{"compound": "NbTi3Si2Ge2", "space_group": "Pmmm", "system": "-2% uniaxial strain along [001]", "method": "DFT-PBEsol", "average volume per atom [A^3/atom]": 15.2}
{"compound": "rutile SnO2", "space_group": "P42/mnm", "system": "+2% biaxial strain in the (001) plane", "method": "rigid-ion Morse (force field)", "elastic strain energy [meV per atom]": 11.69, "average in-plane normal stress (+ tensile, − compressive) [GPa]": 7.595}
{"compound": "Hf2Ti2CN3", "space_group": "No. 8", "system": "under biaxial strain of -0.8% in the (001) plane", "method": "DFT-PBE", "average volume per atom [A^3/atom]": 10.8}
{"compound": "Ga2AlP3", "space_group": "P3m1", "system": "-1.2% biaxial strain in the (0001) plane", "method": "PBE0@PBE", "calculated bandgap [eV]": 2.76}
{"compound": "PdNi3GeSi3", "space_group": "No. 6", "system": "under biaxial strain of +1% in the (100) plane", "method": "DFT-r2SCAN", "largest Ge–ligand distance in the first coordination shell [Å]": 2.715, "strain perpendicular to the (100) plane [%]": -0.806}
{"compound": "B2 RuTa", "method": "DFT-r2SCAN", "crystal density [g/cm^3]": 14.85, "average nearest-neighbor distance [Å]": 2.736, "length of lattice vector a [Å]": 3.160, "avg. NN distance at the Ta site (8 neighbors) [Å]": 2.736, "lab value": "a = 3.187 Å (diffraction); RuTa (L1_0, P4/mmm): density = 14.83 g/cm³"}
{"compound": "Sr2PbSnO6", "space_group": "Fm-3m", "method": "DFT-HSE06", "calculated bandgap [eV]": 1.37}
{"compound": "high quartz (silica)", "method": "WC", "calculated direct gap Eg,dir [eV]": 5.803, "lab value": "SiO2 (P42/mnm): optical gap = 8.75 eV (single crystal, 290 K, optical absorption threshold)"}
{"compound": "Sr2GeReO6", "space_group": "No. 164", "method": "SevenNet-l3i5 (machine-learned potential)", "remark": "not the ground state", "minimum optical phonon frequency ω_min at the Γ point (imaginary modes negative) [cm-1]": -97.65}
{"compound": "LaErPAs", "space_group": "No. 160", "method": "SevenNet-0 (machine-learned potential)", "minimum optical phonon frequency ω_min at the Γ point (imaginary modes negative) [cm-1]": 71.72}
{"compound": "FeGa3 (iron trigallide)", "space_group": "No. 136", "system": "under biaxial strain of +1.2% in the (001) plane", "method": "DFT-PBEsol", "effective mass of electrons [m₀]": 0.94}
{"compound": "Pt2Mo-type VNi2", "space_group": "Immm", "system": "-0.75% biaxial strain in the (010) plane", "method": "MEAM (force field)", "remark": "doubtful: it relaxed to a cell whose proportions differ from the given one's by over 8%", "elastic strain energy [meV per atom]": 2.223, "average in-plane normal stress (+ tensile, − compressive) [GPa]": -3.973}
{"compound": "scandium bismuth aluminum oxide ScBi2AlO6", "space_group": "No. 187", "method": "DFT-PBE", "minimum optical phonon frequency ω_min at the Γ point (imaginary modes negative) [cm-1]": 44.65}
{"compound": "K", "space_group": "Im-3m", "system": "at 3 GPa", "method": "AM05", "average volume per atom [A^3/atom]": 48.1, "lab value": "K (Im-3m) at ambient pressure: volume = 71.77 Å³/atom (66 K, diffraction)"}
{"compound": "zirconium molybdenum silicide ZrMo7Si8", "space_group": "No. 47", "method": "DFT-PBEsol", "average volume per atom [A^3/atom]": 14.5}
{"compound": "gallium aluminum arsenide Ga4Al3As7", "space_group": "No. 160", "method": "GFN1-xTB (tight binding)", "K0 [GPa]": 61}
{"compound": "zinc indium aluminum oxide ZnInAlO4", "space_group": "No. 74", "method": "vdW-DF-cx+U", "calculated direct gap Eg,dir [eV]": 2.320}
{"compound": "NbReS2Se2", "space_group": "No. 156", "method": "rev-vdW-DF2", "average volume per atom [A^3/atom]": 19.7}
{"compound": "Al2AsP", "space_group": "P-4m2", "method": "DFT-PBEsol", "average volume per atom [A^3/atom]": 21.7}
{"compound": "potassium lithium tantalum oxide KLiTa2O6", "space_group": "No. 25", "method": "DFT-PBEsol", "effective mass of electrons [m₀]": 0.47}
{"compound": "Ti6AlSiC4", "space_group": "No. 187", "system": "under biaxial strain of +3% in the (0001) plane", "method": "optB88-vdW", "density of electronic states g(E) within roughly 0.4 eV on either side of the Fermi level [states/eV per atom]": 0.330, "elastic strain energy [meV per atom]": 25.80, "average in-plane normal stress (+ tensile, − compressive) [GPa]": 10.62}
{"compound": "Ti4MoC5", "space_group": "R-3m", "method": "rev-vdW-DF2", "remark": "doubtful: it includes the strain energy of another functional's geometry", "ΔHf [eV/atom]": -0.82}
{"compound": "tungsten tin sulfide WSnS4", "space_group": "No. 187", "method": "SevenNet-l3i5+D3(BJ) (machine-learned potential)", "remark": "without LO-TO splitting", "top zone-centre optical mode [cm-1]": 412}
{"compound": "Pd-Ru-Fe compound PdRuFe4", "space_group": "No. 67", "method": "DFT-r2SCAN", "magnetic moment [Bohr magnetons per atom]": 2.12}